DFT results

Compound	Space group	Case	Functional	Remark	Result	expt.
MoTiC2	#141	-	r2SCAN meta-GGA	-	crystal density 6.86 g/cm^3; decomposition energy (negative if stable) 125 meV/atom; cohesive energy of the solid 6.89 eV/atom; DOS at the Fermi level 0.46 per eV per atom	-
MnO	#176	-	r2SCAN+U	-	largest site-resolved magnetic moment 3.95 μ_B; magnetization 0.00 T; ferromagnetic stabilization energy relative to the lowest competing magnetic order -112 meV per magnetic atom	MnO (Fm-3m): ordered moment = 4.8 μB (for Mn)
ZnGa2GeN4	I-4	-	r2SCANh	-	average volume per atom 11.2 A^3/atom	-
LaCl	Fm-3m	-	GGA-PBE	-	enthalpy of formation -1.54 eV/atom	-
Fe3O2Br5	#31	-	r2SCAN+U+rVV10	-	net magnetic moment μ 0.00 μB/atom	-
beta-B2O3	#36	-	TASK	-	excess of the minimum direct energy gap over Eg (DFT, TASK functional) 0.19 eV	-
FeF3	#62	-	r2SCAN+U	-	average volume per atom 13.1 A^3/atom	FeF3 (R-3c): volume = 12.98 Å³/atom (diffraction)
Hg4KF5	#139	-	r2SCAN meta-GGA	-	crystal density 8.50 g/cm^3; decomposition energy (negative if stable) 126 meV/atom; cohesive energy of the solid 2.26 eV/atom	-
Ni2MnTeO6	R3	-	r2SCAN+U	-	average volume per atom 10.8 A^3/atom	-
FeSi-type BeAu	-	-	GGA-PBE	-	modulus of rigidity 44.6 GPa; elastic modulus 122 GPa	-
PbRbCl3	#127	-	r2SCAN+rVV10	-	crystal density 4.63 g/cm^3; decomposition energy (negative if stable) 76 meV/atom; cohesive energy of the solid 3.32 eV/atom	-
EuHCl	#129	-	r2SCAN meta-GGA	-	largest site-resolved magnetic moment 6.71 μ_B; magnetization 1.46 T; ferromagnetic stabilization energy relative to the lowest competing magnetic order 2 meV per magnetic atom	-
Zr4As5S3	#99	-	GGA-PBE	-	enthalpy of formation -1.06 eV/atom	-
alpha-Na2S2	P-62m	-	r2SCAN meta-GGA	-	average volume per atom 22.3 A^3/atom	Na2S2 (R-3m): volume = 26.23 Å³/atom (diffraction)
Sr2GaTaO6	C2/m	-	r2SCAN meta-GGA	-	high-frequency dielectric constant ε∞ (r2SCAN) 4.17	-
Zn4PtCaSi2	#123	-	r2SCAN meta-GGA	-	bulk modulus K 87 GPa	-
AlTlS2	#15	-	GGA-PBE	-	crystal density 4.29 g/cm^3; decomposition energy (negative if stable) 14 meV/atom; cohesive energy of the solid 3.78 eV/atom	-
NH5P2	#15	-	r2SCAN+D4	-	average volume per atom 11.8 A^3/atom	-
BiAg2TeI3	#38	-	r2SCAN+rVV10	-	net magnetic moment μ 0.00 μB/atom	-
CuS2	#166	-	a learned potential, on a structure that the potential relaxed and DFT didn't	-	volume of the MLFF-optimized structure without DFT optimization 17.02 A^3/atom; MLFF formation energy E_form of the MLFF-optimised structure without DFT re-optimisation -0.117 eV/atom; machine-learned force field energy above the hull of competing phases (MLFF-optimised geometry, not optimised by DFT) 55 meV/atom	CuS2 (P21): volume = 15.50 Å³/atom (293 K, diffraction)
VReNi3Si	R3m	-	r2SCAN meta-GGA	-	net magnetic moment μ 0.20 μB/atom	-
MgCu2-type Pd2Ba	-	-	r2SCAN meta-GGA	-	average volume per atom 21.4 A^3/atom	-
Mg6As2O11	P-1	-	GGA-PBE	-	crystal density 3.72 g/cm^3; cohesive energy of the solid 4.71 eV/atom	-
MnLi2N2	#164	-	r2SCAN+rVV10	-	net magnetic moment μ 0.00 μB/atom	-
L12 SnPd3	#221	-	the RPA on formation and cohesion (on PBEsol's orbitals)	from white Sn	ACFDT-RPA formation energy -0.58 eV/atom	-
HfAg2Rb2S4	#21	-	r2SCAN+rVV10	-	crystal density 4.77 g/cm^3; decomposition energy (negative if stable) 14 meV/atom; cohesive energy of the solid 4.19 eV/atom	-
V4CsSb12	#204	spin-paired calculation	r2SCAN meta-GGA	-	enthalpy of formation 0.08 eV/atom	-
Tc3Nb3Na2Te6	#144	-	r2SCAN+rVV10	-	average volume per atom 24.6 A^3/atom	-
NaCdSb	Pnma	-	HSEsol	-	calculated smallest direct gap 0.63 eV; crystal density 5.42 g/cm^3; decomposition energy (negative if stable) 5 meV/atom	-
Zn2Fe3MoO8	R-3m	-	r2SCAN+U	-	net magnetic moment μ 0.86 μB/atom	-
MgTe2	#113	-	rev-vdW-DF2	-	average volume per atom 31.6 A^3/atom	MgTe2 (Pa-3): volume = 28.89 Å³/atom (diffraction)
Pt3Tl2Se4	#65	-	r2SCAN+rVV10	-	modulus of rigidity 18 GPa; elastic modulus 50.1 GPa	-